Simulation summary

[DFT (LDA)] orthorhombic Pd2Pt4Ge3 (Amm2), uniaxial strain ∥ [010]: +2%: density of states within about 0.2 eV of the Fermi level = 0.237 states/eV per atom
[HSE12s] tetragonal MgLa2NiIn (P4/mmm), under +1.5% shear between [110] and [001]: calculated band gap = 0.0 eV
[DFT (r2SCAN)] BaSr3O3 (Imm2), +0.5% biaxial strain in the (001) plane: hole mass (harmonic mean over directions) = 0.589 m_e, energy relative to the unstrained cell = 0.102 meV/atom, mean in-plane stress, positive in tension = 0.152 GPa
[DFT (LDA)] Ti3CrTe6 (R-3) (remark: doubtful: the run may have ended in a false, metastable or unconverged electronic or spin state): density of states within about 0.2 eV of the Fermi level = 0.936 states/eV per atom, largest spin moment on one atom = 0.000 μB
[TPSSh] rhombohedral Bi3SbS2Te4 (R3m): calculated smallest direct gap = 1.065 eV
[DFT (r2SCAN)] Ge7Se6Te (C2/m), at 6 GPa: volume = 21 Å³ per atom
[r²SCAN+D3(BJ)] Xe (Im-3m), at 2 GPa: calculated band gap = 7.1 eV [lab value: Xe (solid, Fm-3m) at ambient pressure: band gap 9.28 eV (exciton absorption spectrum)]
[MACE-MPA-0 (machine-learned potential)] orthorhombic CaZnO2 (Pmmn): volume = 12 Å³ per atom
[r²SCAN+D3(BJ)] triclinic C28H26N4S4 (P-1) (remark: doubtful: two programs disagree under rVV10): lattice constant b = 7.182 Å [lab value: a = 5.27, b = 7.28, c = 18.461 Å (single crystal, 133 K, single-crystal X-ray diffraction, on the paper's own axes)]
[MS-PBEl] orthorhombic MgRh4Al3 (Cmmm), +1.5% equibiaxial strain in (001): calculated band gap = 0.0 eV
[hybrid DFT (HSE06)] WNbV2C3 (R3m): formation energy = -0.4 eV per atom
[DFT (PBEsol)] monoclinic SiO2 (P21/c), under biaxial strain of -2.25% in the (100) plane, other dimensions fixed: mean electron effective mass = 0.56 electron masses [lab value: SiO2 (amorphous): electron mass 0.5 m_e (film, tunnelling effective mass, thermally grown thin oxide, Fowler-Nordheim tunnelling)]
[PBEsol+SOC] tetragonal CoNi3 (I4/mmm): density of states within about 0.2 eV of the Fermi level = 1.282 states/eV per atom, largest spin moment on one atom = 1.688 μB, largest orbital moment on one atom, in size = 0.078 μB [lab value: CoNi3 (Fm-3m): ordered moment 1.9 μB (for Co, neutron diffraction)]
[hybrid DFT (HSE06)] tetragonal Ca2Ni2O5 (P4/mmm) (remark: doubtful): calculated band gap = 0.9 eV
[DFT (PBEsol)] cubic Cs2HgF6 (Fm-3m): formation energy = -1.8 eV per atom
[vdW-DF-cx] CuInSn2O6 (R3), +2% uniaxial strain along [11-20] (remark: doubtful: the average over energy may be far from the value at the Fermi level itself, and can even change the other way): density of states within about 0.2 eV of the Fermi level = 0.702 states/eV per atom